First-principles data

NiTlSbO4 (space group R-3, No. 148) was studied in PBE+U, where its calculated gap between filled and empty bands at the mesh's k-points, which can be wider than the band gap (0 if under 0.1 eV) equals 1.89 eV.
Na2VGeO5 (space group P4/nmm, No. 129) was studied in PBE+U, where its lattice constant a equals 6.675 Å and its lattice constant c equals 5.270 Å.
Within LDA, SiGe (space group Ama2, No. 40) is found to have a volume of 21 Å³/atom.
Within LDA, MgSiO3 (space group Pbcn) (+1.2% biaxial strain in the (001) plane) is found to have an energy relative to the unstrained cell of 2.119 meV/atom and a mean in-plane stress, positive in tension of 2.984 GPa.
In3Te2S (space group P-3m1) (-0.75% biaxial strain in the (0001) plane) was studied in r2SCAN, where its density of states within about 0.2 eV of the Fermi level equals 0.407 states/eV per atom, its energy relative to the unstrained cell equals 0.628 meV/atom and its mean in-plane stress, positive in tension equals -0.508 GPa.
LaLuAl2O6 (space group I-42m) (+1% uniaxial strain along [110]) was studied in PBE, where its mean transverse strain equals -0.257 %.
magnetite (Fe3O4) (space group Fd-3m) (-1% uniaxial strain along [001]) was studied in SevenNet-l3i5 (machine-learned potential), where its volume equals 11 Å³/atom. In the lab, unstrained Fe3O4 (Fd-3m) shows a volume of 10.56 Å³/atom (diffraction).
SnSi2O6 (space group C2, No. 5) (biaxially strained by +2.4% in the (100) plane) was studied in PBEsol, where its longest distance from O to its first shell of neighbours equals 1.636 Å and its strain normal to the (100) plane equals -1.803 %.
Within PBE, Si2N2O (space group Cmc21) (+3% biaxial strain in the (010) plane, other dimensions held) is found to have a mean electron mass of 0.44 m_e.
Within r2SCAN, YBiAl2O6 (space group R32, No. 155) is found to have a calculated band gap of 3.0 eV.
Ga3AlP4 (space group R3m) was studied in r2SCAN, where its hole mass (harmonic mean over directions) equals 0.256 m_e.
In2GeSiO7 (space group Cm, No. 8) was studied in PBE, where its volume equals 13 Å³/atom.
Pt2GeSi (space group P2_1/m, No. 11) was studied in PBE, where its lowest optical phonon at the zone centre (negative if imaginary) equals 29.25 cm⁻¹.
1:2 ordered perovskite Ba3MgNb2O9 was studied in r2SCAN+rVV10, where its mean electron mass equals 0.79 m_e.
Ag3Cu3Sn2 (space group Pmm2, No. 25) was studied in PET-OMAD-S (machine-learned potential), where its energy of formation equals 0.0 eV/atom.
Within MACE-MPA-0 (machine-learned potential), NiHfTa2O8 (space group P2) is found to have a shear modulus (Hill average) of 70.61 GPa, a Young's modulus (Hill average) of 186.2 GPa, a Poisson's ratio (Hill average) of 0.318, a longitudinal speed of sound in a polycrystal of 5.574 km/s, a transverse speed of sound in a polycrystal of 2.879 km/s and an elastic Debye temperature of 421.4 K.